{"formula": "Ge5SSe3Te", "sg": "R3m", "case": "(0001) biaxial strain, ε = -1%", "xc": "HSEsol", "V/N [Å3/atom]": 22}
{"formula": "TiS", "sg": "P6_3/mmc", "case": "uniaxial strain ε = -2.4% along [1-100]", "xc": "r²SCAN+rVV10", "V/N [Å3/atom]": 15, "measured": "unstrained TiS (P63/mmc): volume = 15.18 Å³/atom (diffraction)"}
{"formula": "AlIn5Sb5As", "sg": "P3m1", "xc": "PET-OMAD-S (machine-learned potential)", "V/N [Å3/atom]": 33}
{"formula": "ordered BCl1.5I1.5", "sg": "P-6", "xc": "LDA", "remark": "doubtful: it relaxed to a cell whose proportions differ from the given one's by over 8%", "static dielectric constant": 4}